Calculated properties

Crystal & Symmetry & Case & experimental value & Method & Remark & Result \\
\hline
IrSi2 & No. 225 & - & - & revTPSS & - & calculated band gap 0.00 eV \\
NiAs-type SnCu & No. 194 & - & a = 4.198, c = 5.096 Å (NiAs type, 298 K) & r²SCAN & - & unit-cell parameter a 4.138 Å; cell parameter along the c axis 5.013 Å; D_calc 8.141 g/cm3; mean nearest-neighbour (NN) spacing 2.602 Å; minimum nearest-neighbour distance for Sn 2.698 Å \\
LaLuSeS & No. 8 & - & - & HSE12s & - & average DOS within approximately ±0.4 eV of the Fermi level 0.344 states/eV per atom \\
Ca2AlNbO6 & No. 225 & - & - & AM05 & - & mean clamped-ion dielectric constant 4.651; static refractive index n(0) averaged over directions 2.157; birefringence Δn (ne − no) 0.000 \\
Hf2NbC3 & No. 164 & - & - & HSE06 & doubtful: it includes the strain energy of another functional's geometry & E_form -0.95 eV per atom \\
GaAl4P4N & No. 1 & - & - & PBEsol & - & bulk modulus B 101 GPa \\
LuCuSn & No. 186 & - & - & r²SCAN & - & average DOS within approximately ±0.2 eV of the Fermi level 0.128 states/eV per atom \\
Hf2H4SeS3 & Cm & - & - & rVV10 & - & average volume per atom 19.6 A^3/atom \\
CuC2NH2Br & No. 2 & +2.4% equibiaxial strain in (010), other strain components zero & - & rVV10 & - & strain energy 1.898 meV per atom; ⟨σ∥⟩ (tension positive) 0.840 GPa \\
La2O2BrI & P4mm & - & - & r2SCAN+D3(BJ) & - & lowest zone-centre optic mode frequency (negative when imaginary) 74.03 cm-1; direction-averaged lattice contribution to the thermal conductivity at 300 K 4.960 W/mK; lattice thermal conductivity perpendicular to the c axis at 300 K 6.802 W/mK; κL along the c axis at 300 K 1.276 W/mK; mean phonon thermal conductivity κph at 300 K, excluding phonon-isotope scattering 4.981 W/mK \\
lonsdaleite-type Sn & - & -1.5% equibiaxial strain in (0001), other strain components zero & unstrained Sn (β-Sn, I41/amd): highest zone-centre phonon 132.5 cm⁻¹ (Γ5 mode, neutron scattering) & GFN1-xTB (tight binding) & without LO-TO splitting & highest optical phonon frequency at Γ 231 cm-1 \\
Al4As3Bi & P-43m & - & - & r²SCAN & - & calculated smallest direct gap 0.728 eV \\
Ge4S2SeTe & Cm & - & - & optB86b-vdW & doubtful: it includes the strain energy of another functional's geometry & E_form -0.25 eV per atom \\
Si & No. 206 & P = 2 GPa & Si (diamond, Fd-3m) at ambient pressure: highest zone-centre phonon 15.56 THz (Raman spectroscopy) & modified Tersoff (force field) & without LO-TO splitting & highest optical phonon frequency at Γ 534 cm-1 \\
SrIn5 & F-43m & - & - & HSE06 & doubtful & average DOS within approximately ±0.2 eV of the Fermi level 0.554 states/eV per atom \\
ordered In0.25Al0.75P0.5Sb0.5 & No. 160 & ε_biax = +1.5% in the (0001) plane & - & PET-OMat-S (machine-learned potential) & without LO-TO splitting & highest optical phonon frequency at Γ 416 cm-1 \\
TaV3Mo4 & No. 47 & - & - & PET-OMat-S (machine-learned potential) & without LO-TO splitting & highest optical phonon frequency at Γ 284 cm-1 \\
TiAu4 & No. 87 & - & - & EAM (force field) & without LO-TO splitting & highest optical phonon frequency at Γ 187 cm-1 \\
Mo2VRh & No. 123 & - & - & OFR2 & - & calculated band gap 0.00 eV \\
Sc2S3 & No. 12 & - & - & HSE06 & - & mean first-shell distance ⟨R⟩ for the S site 2.595 Å \\
Nb2Ni3RhAl6 & No. 107 & P = 20 GPa & - & r²SCAN & - & average DOS within approximately ±0.4 eV of the Fermi level 0.412 states/eV per atom \\
Cs2RuClBr5 & I4mm & - & - & PET-OMat-S (machine-learned potential) & without LO-TO splitting & highest optical phonon frequency at Γ 282 cm-1 \\
MoO3 & No. 9 & - & MoO3 (Pnma): volume 12.69 Å³/atom (diffraction) & HSE06 & doubtful & average volume per atom 14.1 A^3/atom \\
Au2AgAl & No. 71 & - & - & PBEsol & - & E_form -0.23 eV per atom \\
CdInSbSe & No. 160 & - & - & r²SCAN & doubtful: the gap is so narrow that the bands may be crossed or inverted & calculated band gap 0.11 eV \\
Sr4N2HI & No. 166 & - & - & LDA (VWN) & - & CBM effective mass 0.72 m₀ \\
ordered HgS0.75Se0.25 & No. 25 & - & - & r²SCAN & - & E_form -0.23 eV per atom \\
MnFe2Al3 & Cmmm & on the lattice of MnFe2Ga3 & - & LDA & - & average DOS within approximately ±0.4 eV of the Fermi level 0.776 states/eV per atom; max. atomic spin moment ms 2.336 Bohr magnetons \\
ordered Cs0.25K0.75H & No. 139 & - & - & LDA & - & directionally averaged hole effective mass (harmonic mean) 0.846 m₀; Hill shear modulus 9.38 GPa; aggregate Young's modulus Y (VRH) 23.99 GPa; second-order elastic constant C11 36.77 GPa; second-order elastic constant C12 6.32 GPa \\
Pb3Ge2HgTe6 & No. 12 & - & - & PBEsol & - & average volume per atom 29.6 A^3/atom \\
ordered Sn0.25Si0.625Ge0.125 & No. 6 & - & - & GFN1-xTB (tight binding) & - & Hill shear modulus 30.75 GPa; aggregate Young's modulus Y (VRH) 81.63 GPa; highest Γ-point phonon frequency of the simulation cell 474.3 cm-1; enthalpy of mixing ΔH_mix from the Pmn21 end members SnGe3 and SnSi3 -64.62 meV per atom; Poisson's ratio (Hill) 0.328; empirically estimated Vickers hardness 4.643 GPa \\
K2YScTe4 & No. 10 & - & - & LDA & - & E_form -1.41 eV per atom \\